| Formula | Space group | System | Method | Remark | Volume [Å³/atom] | measured |
|---|---|---|---|---|---|---|
| Ge7Si2C3 | P3m1, trigonal | - | LAK | - | 17.2 | - |
| Ba3SiSe | Imma, orthorhombic | - | LDA | - | 40.5 | - |
| Ga4BN4As | R3m | at 2 GPa | r2SCAN+rVV10 | - | 12.2 | - |
| GaS | Fm-3m, cubic | - | r2SCAN+D4 | - | 17.5 | GaS (P63/mmc): volume 21.57 Å³/atom (diffraction) |
| Li2ZnGeS4 | I-42m, tetragonal | - | SevenNet-l3i5 (machine-learned potential) | - | 20.2 | Li2ZnGeS4 (Pc): volume 19.84 Å³/atom (296 K, diffraction) |
| Ti2W2CoAl7 | Imm2, orthorhombic | - | EAM (force field) | - | 16.5 | - |
| CsRbV2N4 | F-43m | -3.6% biaxial strain in the (001) plane | MS-PBEl | - | 17.8 | - |
| GaCoF6 | R-3 | -0.75% uniaxial strain along [0001] | GGA-PBEsol | - | 11.8 | - |
| CH4N2O | P21212, orthorhombic | at 1 GPa | rVV10 | doubtful | 7.6 | - |
| ScTiAg4 | P4/mmm, tetragonal | - | PET-OMat-S (machine-learned potential) | - | 18.1 | - |
| ordered In0.8Ga0.2P | R-3m, rhombohedral | - | GGA-PBEsol | - | 19.5 | - |
| ordered Cd0.5Hg0.5Se | P4/mmm, tetragonal | - | r²SCAN | - | 23.4 | - |